[MS0] Sc2MgGeO6 [R3]: formation energy per atom = -3.0 eV atom⁻¹
[mBEEF] Mo2ZnO4 [Fd-3m], +1.5% uniaxial strain along [110]: density of electronic states g(E) within roughly 0.4 eV on either side of the Fermi level = 0.501 states/eV per atom
[GGA-PBEsol] PbMoF6 [R-3]: theoretical energy band gap = 0.0 eV
[GGA-PBEsol] Zr4SiCdC2 [P-6m2]: density of electronic states g(E) within roughly 0.2 eV on either side of the Fermi level = 0.532 states/eV per atom
[MACE-MPA-0 (machine-learned potential)] Zr3Ta5N8 [Amm2]: wavenumber of the lowest-lying optical phonon at the Brillouin zone centre (negative if imaginary) = 91.96 1/cm
[rVV10] W6S3O [Amm2]: formation energy per atom = -0.2 eV atom⁻¹
[r²SCAN] CuCa2 [Pnma]: V/N = 29 Å^3/atom
[GGA-PBEsol] GaAl5Ni6 [Cmmm]: incompressibility = 175 GPa
[r²SCAN] GaAl4PAs4 [R3m], +3.38% shear strain between [1-100] and [11-20]: average distance from each atom to its closest neighbor = 2.418 Å, shortest Al nearest-neighbour distance = 2.374 Å, distance from aluminum to the furthest atom in its first coordination sphere = 2.460 Å
[r²SCAN] Ga5Te6 [C2/m] (remark: without LO-TO splitting): ω_max(Γ) = 174 1/cm
[HSE] GaAl3P4 [Pmm2], +1.5% biaxial strain in the (100) plane: theoretical energy band gap = 2.2 eV
[GFN1-xTB (tight binding)] Ga4Al3As7 [R3]: Hill shear modulus = 28.80 GPa, E_VRH = 74.63 GPa, Poisson's ratio (Hill) = 0.296, HV (empirical estimate) = 4.348 GPa, longitudinal wave velocity of the polycrystalline aggregate = 4.663 km s⁻¹, aggregate shear-wave velocity VS = 2.511 km s⁻¹
[PET-MAD-S 1.6 (machine-learned potential)] K3AsP2 [C2/c], +0.8% uniaxial strain along [100]: V/N = 33 Å^3/atom
[GAM] indium gallium zinc oxide [R3m], -1.5% equibiaxial strain in (11-20): energy relative to the unstrained structure = 4.139 meV/atom, ⟨σ∥⟩ (tension positive) = -3.328 GPa
[GGA-PBEsol] TiNi4Si3 [Cmm2]: V/N = 12 Å^3/atom
[HSE] BiIn3Cu4 [Cm]: density of electronic states g(E) within roughly 0.4 eV on either side of the Fermi level = 0.288 states/eV per atom
[MVS] Ru2As3N [Pm]: reflectance (589 nm) = 45.64 %, optical constant n at 589 nm = 4.636, optical constant k at λ = 589 nm = 1.533, optical constant n at 193 nm = 1.911, optical constant k at λ = 193 nm = 2.591
[r²SCAN] Ga2PAs [P4/mmm], same cell size and shape as In2PAs (remark: doubtful): density of electronic states g(E) within roughly 0.2 eV on either side of the Fermi level = 0.603 states/eV per atom
[SevenNet-l3i5 (machine-learned potential)] Ag2GeS3 [Cc]: formation energy per atom = -0.2 eV atom⁻¹; vs experimental value: Ag2GeS3 (Cmc21): formation enthalpy -198 kJ/mol (298 K, EMF)
[PBE0@PBE] rutile germanium oxide, -0.5% uniaxial strain parallel to [100]: theoretical Eg^dir = 4.196 eV; vs experimental value: unstrained GeO2 (rutile, P42/mnm): band gap 4.68 eV (10 K, optical absorption)
[HSE06+D3] As4Te5 [P21/m], P = 0.5 GPa: theoretical Eg^dir = 1.422 eV
[PET-OMat-S (machine-learned potential)] CoV11 [Immm], under uniaxial strain of +2.4% in the [001] direction, other dimensions fixed: energy relative to the unstrained structure = 4.873 meV/atom, longitudinal stress in uniaxial tension (+) or compression (−) = 4.907 GPa
[MACE-MPA-0 (machine-learned potential)] Fe8Ti3Mg [R3m]: Hill shear modulus = 75.10 GPa, E_VRH = 193.6 GPa, C11 = 261.4 GPa, C12 = 102.5 GPa, C13 = 94.80 GPa, C33 = 267.6 GPa
[GGA-PBEsol] Li2BaGeSSe3 [P1] (remark: doubtful: it relaxed to a cell whose proportions differ from the given one's by over 8%): hole effective mass mh* harmonically averaged over directions = 0.731 m₀